BaSnS2 [P2_1/c, no. 14]; B3LYP; computed energy band gap: 2.6 eV; vs experiment: band gap 2.4 eV (monoclinic)
Bi6Cu3S10I [Pnma, no. 62]; PBE0; computed energy band gap: 2.1 eV
chalcopyrite MnGeAs2; revPBE; computed energy band gap: 0.7 eV
ferrosilite (FeSiO3) [Pbca, no. 61]; PBE0; computed energy band gap: 4.0 eV
rock salt NaBr [Fm-3m, no. 225], after r2SCAN+rVV10 structural relaxation; DD-RSH-CAM with spin-orbit coupling; computed energy band gap: 7.3 eV; vs experiment: optical gap 6.7 eV (lowest absorption peak)
pyrite-type MnSe2 [Pa-3], on the r2SCAN structure; B3LYP; computed energy band gap: 1.9 eV
Gd3Ga5O12 garnet; BEEF-vdW; computed energy band gap: 3.2 eV; vs experiment: band gap 5.7 eV (garnet, 298 K)
Ba2SmInSe5 [Cmc2_1, no. 36]; PBEsol (remark: 4f levels left out); computed energy band gap: 1.0 eV
rock-salt SrTe [Fm-3m], on the r2SCAN+rVV10 structure; an optimally tuned hybrid with spin-orbit coupling; computed energy band gap: 2.8 eV; vs experiment: smallest direct gap 3.6 eV (optical spectroscopy)
VMoO5 [P4/n, no. 85], r2SCAN+U+rVV10 relaxed structure; LC-ωPBE; computed energy band gap: 8.9 eV; vs experiment: optical gap 0.9 eV (direct allowed extrapolation, lower of two edges, photoacoustic spectroscopy)
tetragonal BiOBr [P4/nmm, no. 129], after r2SCAN+rVV10 structural relaxation; G0W0 from r²SCAN; computed energy band gap: 3.5 eV; vs experiment: band gap 2.7 eV (matlockite, approximate value)
NbI5 [P-1]; B3LYP (remark: it relaxed far from the starting structure); computed energy band gap: 2.2 eV; vs experiment: NbI5 (phase not stated): band gap 1.0 eV
Na2SO3 [P-3, no. 147]; PBE+D3; computed energy band gap: 4.9 eV
sulvanite Cu3VS4 [P-43m, no. 215]; MS2; computed energy band gap: 1.3 eV; vs experiment: band gap 1.3 eV (infrared absorption edge)
Ba2NiWO6 [Fm-3m]; PBE; computed energy band gap: 1.6 eV; vs experiment: band gap 3.2 eV (powder, UV-visible diffuse reflectance)
Ga2Sn2S5 [Pna2_1, no. 33], r2SCAN-optimized structure; HSE06 with spin-orbit coupling; computed energy band gap: 2.3 eV; vs experiment: Ga2Sn2S5 (orthorhombic): band gap 2.14 eV
LiNbO3-type LiTaO3; r²SCANh; computed energy band gap: 5.2 eV; vs experiment: band gap 4.71 eV (UV absorption edge)
spinel Sn3N4 [Fd-3m]; PBE; computed energy band gap: 0.2 eV; vs experiment: band gap 1.55 eV (γ, spinel)
Ag3VO4 [C2/c, no. 15]; optB86b-vdW; computed energy band gap: 0.8 eV
NaLuS2 [R-3m, no. 166], r2SCAN-optimized structure; HLE17; computed energy band gap: 3.7 eV
phenacite-type Zn2GeO4, r2SCAN-optimized structure; LC-ωPBE; computed energy band gap: 9.6 eV; vs experiment: band gap 4.68 eV
tetragonal Na3PS4 [P-421c]; vdW-DF2; computed energy band gap: 2.1 eV; vs experiment: band gap 4.05 eV (powder, UV-vis diffuse reflectance)
cubic GeTe; B3LYP; computed energy band gap: 1.2 eV; vs experiment: GeTe (amorphous): optical gap 0.7 eV (298 K, Tauc extrapolation, optical absorption)
zinc blende GaN [F-43m, no. 216]; r²SCAN0; computed energy band gap: 4.1 eV; vs experiment: band gap 3.3 eV (zincblende, extrapolated to 0 K)
rock-salt BaSe [Fm-3m], on the r2SCAN+rVV10 structure; PBE0; computed energy band gap: 3.5 eV; vs experiment: band gap 3.42 eV (NaCl type, single crystal, 2 K, indirect, X conduction band to Γ valence band)
LaB6 [Pm-3m, no. 221], r2SCAN-optimized structure; HISS; computed energy band gap: 0.0 eV
YAB (YAl3(BO3)4); revPBE+D3; computed energy band gap: 5.5 eV; vs experiment: optical gap 7.29 eV (vacuum-ultraviolet transmission cutoff)
Ag2CrO4 [Pnma, no. 62]; HSE06+D3 (remark: D3 may have made this false); computed energy band gap: 2.8 eV; vs experiment: band gap 1.76 eV (orthorhombic, powder, UV-vis diffuse reflectance)
Na3MoO4Cl [P4/nmm, no. 129]; revPBE+D3 (remark: D3 may have made this false); computed energy band gap: 4.3 eV
spinel ZnCo2O4, at the r2SCAN+U geometry; mBJ; computed energy band gap: 3.7 eV; vs experiment: ZnCo2O4 (Fd-3m): optical gap 2.26 eV (film, optical transmission)
monoclinic TlGaSe2 [C2/c, no. 15], after r2SCAN+rVV10 structural relaxation; PBE0; computed energy band gap: 2.4 eV; vs experiment: band gap 1.93 eV (indirect)
Mn2Al3Si3O11(OH)3 [P21/m]; PBEsol; computed energy band gap: 2.5 eV